geikielite (MgTiO3) (R-3), -3% uniaxial strain along [0001] / r2SCAN / V/N: 10.0 Å3/atom; vs measured: unstrained MgTiO3 (R-3): volume 10.25 Å³/atom (diffraction)
GaAlAuAgSe4 (I-4) / r2SCAN / V/N: 24.5 Å3/atom